Calculated properties

We ran HISS on orthorhombic Rh3GeBi2 [Cmc21] and found that its calculated bandgap energy is 0.00 eV.

We ran PBEsol on the (100) facet of tetragonal Cu2Y2Mg [P4/mbm] (11.4 Å film) and found that its calculated bandgap energy is 0.00 eV.

We ran MGGAC on Ta2W4Mo [Cm] and found that its calculated bandgap energy is 0.00 eV.

We ran HSE06@PBE on a nanosheet of monoclinic ordered WS1.5Se0.5 [Cm] (2 layers) and found that its calculated bandgap energy is 1.74 eV.

When a sheet of ZrTe [P4/nmm] (2 layers) is calculated with sX-LDA, the calculated bandgap energy is 0.00 eV.

We ran HISS on a (100) thin film of PtLa3Te2 (about 9 Å thick (on the ordered crystal's own axes)) and found that its calculated bandgap energy is 0.00 eV.

We ran HSEsol on a (10-10) thin film of Ga3RhY2 (about 14 Å thick (on the ordered crystal's own axes), with Pb for the outermost Ga) and found that its calculated bandgap energy is 0.00 eV.

When the (010) facet of orthorhombic BaS3 [Aea2] (8.6 Å film) is calculated with PBEsol+D3, the calculated bandgap energy is 1.38 eV. Measurements on BaS3 (P-421m) find an optical gap of 2.6 eV (give or take 0.1, at room temperature, from a Tauc plot of transmittance, on a polycrystalline film).

We ran B1WC on monoclinic Zn2PdK2Cl8 [C2/m] and found that its calculated bandgap energy is 3.24 eV.

We ran r2SCAN on the (11-20) facet of pilsenite (Bi4Te3) (4.5 Å film) and found that its calculated bandgap energy is 0.00 eV.

When the (001) facet of monoclinic IrK2Cl2Br4 [C2/m] (11.7 Å film) is calculated with HSE06 (remark: doubtful), the calculated bandgap energy is 1.05 eV.

We ran HISS+SOC on a nanosheet of rhombohedral AlSiTe [R-3m] (2 layers) and found that its calculated bandgap energy is 1.97 eV.